DFT results

When La3LuO6 (space group P3m1, #156) is calculated with PET-OMat-S (machine-learned potential), the volume is 16 Å³ per atom.

In the lab, KB2SbO6 (Cc) shows a volume of 12.15 Å³/atom (293 K, diffraction). We ran DFT-r2SCAN on KB2SbO6 (space group R-3, #148) and found that its volume is 13 Å³ per atom.

When Rh2AlSi2 (space group P-3m1) is calculated with OFR2, the volume is 14 Å³ per atom.

We ran MS1 on In3NAsSb (space group Cm) and found that its volume is 26 Å³ per atom.

We ran MACE-MPA-0 (machine-learned potential) on CsKIn2Pb2 (space group P4mm, #99) and found that its volume is 39 Å³ per atom.

When ordered MgS0.8Te0.2 (space group I-4m2, #119) is calculated with SG4, the volume is 24 Å³ per atom.

We ran DFT (LDA) on Cs2TlInTe2 (space group Pm) and found that its volume is 42 Å³ per atom.

We ran OFR2 on AuBC4N4 (space group P-43m) and found that its volume is 18 Å³ per atom.

When Zr6PtSb2 (space group P-62m, #189) is calculated with DFT-PBEsol, the volume is 21 Å³ per atom.

We ran DFT-PBEsol on HgAsP (space group P3m1, #156) and found that its volume is 24 Å³ per atom.

We ran DFT-r2SCAN on NaMgBN2 (space group I-4m2) (-1.5% uniaxial strain along [001]) and found that its volume is 15 Å³ per atom.

We ran DFT-PBEsol on Hf2TiN (space group Cmmm, #65) and found that its volume is 16 Å³ per atom.

When NbIrCo (space group P63/mmc, #194) (+1.2% uniaxial deformation along [11-20]) is calculated with DFT-HSE06, the volume is 14 Å³ per atom.

We ran PET-OMat-S (machine-learned potential) on Ta2Nb2W4BC3 (space group Cm, #8) and found that its volume is 13 Å³ per atom.

When Ir3Zn (space group Cmmm, #65) is calculated with r2SCAN+SOC, the volume is 14 Å³ per atom.

We ran PET-OMat-S (machine-learned potential) on ordered PbGe0.25Sn0.75 (space group P-43m, #215) and found that its volume is 39 Å³ per atom.

We ran DFT (LDA) on D03 Cu3Al and found that its volume is 12 Å³ per atom.

When MgCN2 (space group R-3m) is calculated with vdW-DF2, the volume is 12 Å³ per atom.

When Mg6AgSn (space group P4/mmm, #123) is calculated with DFT-r2SCAN, the volume is 21 Å³ per atom.

We ran DFT-HSE06 on V2WMo (space group Fm-3m) (at 3 GPa) and found that its volume is 14 Å³ per atom.

We ran DFT-r2SCAN on Sn3PbTe4 (space group Pm-3m, #221) and found that its volume is 33 Å³ per atom.

We ran HSEsol on Ta2AuMg (space group P4/mmm, #123) and found that its volume is 18 Å³ per atom.

When Cu2Si (space group Fm-3m, #225) is calculated with DFT-HSE06, the volume is 14 Å³ per atom.

We ran PET-MAD-S 1.6 (machine-learned potential) on Ge4SSeTe2 (space group R3m) (at 4.5 GPa) and found that its volume is 23 Å³ per atom.